Calculated properties

| compound | symmetry | case | functional | remark | result | experiment |
|---|---|---|---|---|---|---|
| ZrVW2 | P4/mmm | on the lattice of NbVW2 | HSE12 | without LO-TO splitting | top zone-centre optical mode 341 1/cm | - |
| zinc metatitanate | Cmc2₁ | - | rigid-ion Morse (force field) | doubtful: it relaxed to a cell whose proportions differ from the given one's by over 8% | G_VRH 86.10 GPa; Young's modulus (Voigt–Reuss–Hill average) 222.8 GPa; energy per atom referenced to the R-3 structure -14.74 meV/atom; Poisson's ratio (Hill) 0.294; vL (polycrystal) 7.529 km/s; polycrystalline shear wave velocity 4.069 km/s | - |
| ordered Mg₀.₄Zn₀.₆Se₀.₈Te₀.₂ | R3m | -2.4% [1-100] uniaxial strain | GGA-PBEsol | without LO-TO splitting | top zone-centre optical mode 337 1/cm | - |
| fluorite-type In₂Au | - | -1.6% [111] uniaxial strain | AM05 | - | mean atomic volume 23.6 Å³ per atom | unstrained In2Au (Fm-3m): volume = 22.91 Å³/atom (diffraction) |
| MgCaAsCl | R-3m | - | rVV10 | - | incompressibility 36 GPa | - |
| Cr₃TiN₄ | Pm-3m | - | BEEF-vdW | not the ground state | N(E) within ~0.4 eV of EF 0.502 states/eV per atom; spin polarization ratio near the Fermi energy 39.91 %; G_VRH 162.9 GPa; Young's modulus (Voigt–Reuss–Hill average) 396.1 GPa; maximum zone-centre vibrational frequency of the computational cell 496.6 1/cm; max. atomic spin moment ms 2.577 Bohr magnetons | - |
| SrZn2F6 | P-31m | - | r²SCAN | without LO-TO splitting | top zone-centre optical mode 450 1/cm | - |
| Zn₂Rb₂OSe₂ | C2/m | - | HSE06 | - | E_form -1.21 eV per atom | - |
| In2GaAs2Sb | P-3m1 | +3.38% shear strain between [0001] and [1-100] | r2SCAN+SOC | - | N(E) within ~0.2 eV of EF 0.427 states/eV per atom; strain energy 3.012 meV/atom; shear stress σs 1.277 GPa | - |
| SnHfGe₂O₈ | C2/m | - | GGA-PBEsol | - | mean atomic volume 10.9 Å³ per atom | - |
| LuSbBr6 | C2 | - | PBEsol+D3(BJ) | - | lowest ω_opt(Γ) (< 0 if imaginary) 36.40 1/cm | - |
| ordered HgSe₀.₇₅S₀.₂₅ | Amm2 | under 3 GPa | r²SCAN | - | mean atomic volume 28.4 Å³ per atom | - |
| PbCoTi₂ | F-43m | - | HSE06 | doubtful: it includes the strain energy of another functional's geometry | E_form -0.02 eV per atom | - |
| dicobalt silicide | Fm-3m | +2% isotropic strain within the (001) plane | OFR2 | - | mean atomic volume 12.0 Å³ per atom | unstrained Co2Si (Pnma): volume = 10.89 Å³/atom (diffraction) |
| InNb₆V | Pm-3 | - | r²SCAN | - | volumetric mass density 8.381 g cm⁻³; ⟨dNN⟩ 2.619 Å; lattice parameter a 5.233 Å; average V-site bond length (12 nearest neighbors) 2.903 Å | - |
| Rh₂BaP₂ | I4/mmm | - | r²SCAN | - | lowest ω_opt(Γ) (< 0 if imaginary) 80.06 1/cm | - |
| ordered CaCuP₀.₅As₀.₅ | P-6m2 | -0.8% [1-100] uniaxial strain | r²SCAN | - | mean atomic volume 19.0 Å³ per atom | - |
| LN-type zinc metastannate | - | +2.25% [0001] uniaxial strain | GGA-PBEsol | without LO-TO splitting | top zone-centre optical mode 659 1/cm | - |
| Al₃PdCo₂ | P4/mmm | - | r2SCAN+rVV10 | doubtful: it includes the strain energy of another functional's geometry | E_form -0.65 eV per atom | - |
| CuRu₄Nb₃ | I4/mmm | -1.2% isotropic strain within the (001) plane | GGA-PBEsol | without LO-TO splitting | top zone-centre optical mode 270 1/cm | - |
| PtLa₂ | I4/mcm | - | HSE06 | - | calculated band gap 0.00 eV | - |
| copper | Fm-3m | -1% [110] uniaxial strain | r²SCAN | - | room-temperature resistivity 1.7 uOhm cm | unstrained Cu (fcc, Fm-3m): resistivity = 1.7 μΩ cm (bulk) |
| cubic antiperovskite Ca₃GeO | - | under 8 GPa | BLYP | without LO-TO splitting | top zone-centre optical mode 407 1/cm | - |
| PbSnSSe | R3m | +2.4% biaxial strain in the (0001) plane | PBE0-1/3 | doubtful: the cells may differ in a second way, such as a distortion that only some of them made, so their differences needn't come from the stated change | calculated band gap 1.30 eV | - |
| Sc2RuIr | P4/mmm | on the lattice of Sc2RuNi | r²SCAN | - | ⟨dNN⟩ 2.745 Å; average Ir-site bond length (8 nearest neighbors) 2.761 Å | - |
| Cd₄BeTe₅ | I-4 | under 2 GPa | HSE06 | - | calculated minimum direct energy gap 2.079 eV | - |
| MgSr₂BaSi₂O₈ | P-3m1 | - | HSE06 | - | calculated minimum direct energy gap 6.836 eV | - |
| zirconium tetrabromide | P2/c | - | rVV10 | - | E_form -1.70 eV per atom | ZrBr4 (cubic, Pa-3): formation enthalpy = -759.8 kJ/mol (298 K) |
| ordered Cd₀.₅Hg₀.₂₅Zn₀.₂₅S | R3m | - | r2SCANh | - | calculated band gap 1.58 eV | - |
| Mg₄KSb₃ | R-3m | - | LDA | - | calculated minimum direct energy gap 0.734 eV | - |
| GaAl3AsSb3 | P3m1 | +2.4% uniaxial strain along [0001], other dimensions held | GGA-PBEsol | without LO-TO splitting | top zone-centre optical mode 332 1/cm | - |
| SnSi3Ge2N8 | Pm | - | LDA | - | CBM effective mass 0.40 m_0 | - |